compound  symmetry  case  expt.  method  remark  calculated band gap E_g [eV]
Mg5Zn  P-6m2  -  -  r2SCAN+D3(BJ)  -  0.0
SrAu2Ge2  Fmmm  -  -  PBEsol  -  0.0
lithium metathiogermanate (Li2GeS3)  Imm2  -  -  PBEsol0  -  3.0
V2MoPd  -  (110) thin film, slab thickness of about 11 Å  -  HISS  -  0.0
CuGeSiP3  Cm  (010) surface, 7.5 Å film  -  r2SCAN  doubtful: the gap is so narrow that the bands may be crossed or inverted  0.1
HfPdCu  P4/mmm  (110) face, 9.5 Å thick film  -  vdW-DF-C09  -  0.0
YCuO3  Pnma  -  -  TASK  -  0.5
Pt2Ga2Al  P-3m1  (11-20) face, 12.7 Å thick film  -  HSE06  -  0.0
LaRhSn  P-62m  -  band gap = 0 eV (ZrNiAl type, a metal, no gap)  HSE06  -  0.0
La3CSb  P63/mmc  (10-10) surface, 6.0 Å film  -  r2SCAN+SOC  -  0.0
Ba2PtPd  P21/m  (100) surface, 11.4 Å film  -  TM  -  0.0
MgYPt2  Fm-3m  (110) face, 4.7 Å thick film  -  r2SCAN  -  0.0
RbScTe2  R-3m  (11-20) face, 10.6 Å thick film  -  HSE06  -  1.8
HfZr2Au2NiAl3  Amm2  -  -  HSEsol  -  0.0
Mg3NiO4  Cmmm  -  -  PBEsol  -  1.0
ZrU3S4Se4  Pm  -  -  PBEsol  -  0.0
MnIr3Al2  P-3m1  (10-10) surface, 14.7 Å film  -  PBEsol+DMFT  -  0.0
Rh2PtIn  I4/mmm  (100) face, 6.0 Å thick film  -  HSE06  -  0.0
CoAg  P3m1  (11-20) face, 4.0 Å thick film  -  HSE06  -  0.0
BaSrRu2O6  I-42m  -  -  HSE06  -  0.0
MgCd5Te6  Cm  (010) surface, 6.9 Å film  -  PBEsol  -  1.7
Ba2Ir2BGe2  C2/m  (010) face, 4.3 Å thick film  -  PBEsol  -  0.0
Ta2Mo9  P-1  (001) surface, 13.6 Å film  -  r2SCAN  -  0.0
BaIr2PdGa4  R-3m  (11-20) surface, 10.6 Å film  -  r2SCAN  -  0.0
Pb4SnS5  C2/m  (010) face, 6.2 Å thick film  bulk Pb0.8Sn0.2S (alloy, Pnma): band gap = 1.22 eV (295 K, diffuse reflectance)  LDA  -  0.0
boron monoselenide (BSe)  R-3m  two-dimensional structure, 1 ML  -  HSE12  -  4.2
Ti3MoCo2SiGe2  Pm  -  -  HSE06  -  0.0
Ce2Pd2Pb  P4/mbm  (100) surface, 7.8 Å film  -  HSE06  -  0.0
TiNbPdZn  P4mm  (110) face, 5.9 Å thick film  -  PBEsol  -  0.0
CuGa2AsTe2  I-4m2  (100) surface, 10.4 Å film  -  HSE12s  -  0.5
Cs2OsO2Cl4  I4/mmm  (100) face, 7.2 Å thick film  -  HISS  -  4.2
Zr2N2Te  P63/mmc  -  -  r2SCAN+SOC  -  0.0